First-principles data

formula  space group  system  functional  remark  formation energy [eV/atom]  lab value
ordered Hf$_{0.5}$Zr$_{0.5}$N  P$\bar{6}$m2  -  PET-OMAD-S (machine-learned potential)  -  -1.92  -
lead telluride (PbTe)  P6$_{3}$/mmc  -  revTPSS  doubtful: it includes the strain energy of another functional's geometry  -0.36  PbTe (Fm-3m): formation enthalpy -70.6 kJ/mol, or -0.366 eV per atom (at 298 K)
MnN2O6  Pa-3  -  PBEsol  -  -0.67  MnN2O6 (orthorhombic): formation enthalpy -576.3 kJ/mol
6R-tantalum diselenide  -  -  PBE  doubtful: it includes the strain energy of another functional's geometry  -0.79  -
TiNiGa  P$\bar{6}$2m  -  PBEsol  -  -0.60  -
CoPd3Si8  Pmmm  -  SevenNet-0 (machine-learned potential)  -  -0.33  -
TaNb$_{2}$V$_{3}$N$_{6}$  P$\bar{6}$m2  -  RPBE  doubtful: it includes the strain energy of another functional's geometry  -0.90  -
ordered Hf$_{0.4}$Zr$_{0.6}$N  R$\bar{3}$m  -  optB88-vdW  -  -2.06  -
Zn$_{3}$Hg$_{3}$S$_{4}$Se$_{2}$  P1  -  r²SCAN+D3(BJ)-ATM  -  -0.59  -
HfSnS3Se  Cm  sheet, 1 layer  rev-vdW-DF2  -  -0.93  -
ordered Mo$_{0.75}$W$_{0.25}$S$_{3}$  P4  -  TPSS  doubtful: it includes the strain energy of another functional's geometry  -0.27  -
Al$_{3}$Ga$_{3}$As$_{2}$Sb$_{4}$  C222  -  PET-OMat-S (machine-learned potential)  -  -0.21  -
BiTaN$_{2}$S  P$\bar{6}$m2  -  LAK  doubtful: it includes the strain energy of another functional's geometry  -0.39  -
ordered In$_{0.5}$Ga$_{0.5}$S  P3m1  -  PBE+D3(BJ)  -  -0.62  -
BiTaSe$_{4}$  Cm  -  PBE  doubtful: it includes the strain energy of another functional's geometry  -0.41  -
In$_{2}$AlAs$_{3}$  Pm  -  revPBE+D3(BJ)  doubtful: it includes the strain energy of another functional's geometry  -0.20  -